According to BLYP, SiB6 in Pm-3m (remark: from a calculation that gave no moduli) has an elastic tensor component C11 of 385 GPa, an elastic tensor component C12 of 19.1 GPa, an elastic tensor component C13 of 19.1 GPa, an elastic tensor component C33 of 385 GPa, an elastic tensor component C44 of -3.0 GPa and an elastic tensor component C66 of -3.0 GPa. In the lab, LaV2Al20 (Fd-3m) shows a Debye temperature of 510 K (calorimetric, approximate value, specific heat). At the HSEsol level, the La-V-Al compound LaV₂Al₂₀ in Fd3̄m, no. 227 shows a Debye temperature TD of 573 K. Experiment gives Tb (P63/mmc) an ordered moment of 9.5 μB (hcp, for Tb, neutron diffraction). At the vdW-DF3-opt2 level, hexagonal close-packed terbium (remark: 4f moments left out) shows a local spin moment on Tb of 0.00 Bohr magnetons. Measurements on PbBrF (P4/nmm) find a = 4.18, c = 7.59 Å. At the OFR2 level, matlockite-type lead fluorobromide shows a lattice parameter a of 4.146 angstrom and a c lattice constant of 7.569 angstrom. Experimentally, VAu2 (Cmcm) has a volume of 15.93 Å³/atom (diffraction). At the PBEsol level, the V-Au compound VAu₂ in Cmcm, no. 63 shows a volume per atom of 16 A^3/atom. According to PBE, chromium tetraphosphide (CrP₄) in C2/c, no. 15 has a P-wave velocity of 8.15 km s⁻¹, a transverse sound speed cT of 5.07 km s⁻¹ and a Debye temperature TD of 664 K. At the LAK level, sodium ferrite (NaFeO₂) in Pna2₁, no. 33 shows a calculated smallest direct gap of 3.11 eV. When NbFe2 (P63/mmc) is measured, a = 4.845, c = 7.893 Å (C14). According to r2SCAN, C14 NbFe₂ has a c lattice constant of 7.949 angstrom. Experiment gives CdF2 (Fm-3m) a formation enthalpy of -700.4 kJ/mol (298 K, fluorine bomb calorimetry). At the r2SCAN level, fluorite CdF2 in Fm-3m shows a heat of formation of -2.5 eV atom⁻¹. In the lab, Mn5Si3 (P63/mcm) shows a formation enthalpy of -231 kJ/mol (298 K). According to B3LYP, hexagonal Mn₅Si₃ has a heat of formation of -0.1 eV atom⁻¹. According to r2SCAN+rVV10, thallium bismuth sulfide (TlBiS₂) in R3̄m, no. 166 has a cohesive energy per atom of 3.26 eV atom⁻¹. In the lab, ThOS (P4/nmm) shows a volume of 17.66 Å³/atom (diffraction). At the optB86b-vdW level, thorium oxysulfide (ThOS) in P4/nmm, no. 129 shows a volume per atom of 18 A^3/atom. According to r2SCAN, β-iron selenide in P4/nmm, no. 129 has a local spin moment on Fe of 3.07 Bohr magnetons. In experiments on Cd4As2Br3 (Pa-3), the volume is 27.95 Å³/atom (150 K, diffraction). At the BEEF-vdW level, Cd₄As₂Br₃ in Pa3̄, no. 205 shows a volume per atom of 31 A^3/atom. Experimentally, OsP2 (Pnnm) has a volume of 14.64 Å³/atom (diffraction). According to PBE, marcasite-type osmium diphosphide in Pnnm, no. 58 has a volume per atom of 15 A^3/atom. According to r2SCAN, rubidium-intercalated graphite (RbC₈) has a cohesive energy per atom of 6.91 eV atom⁻¹.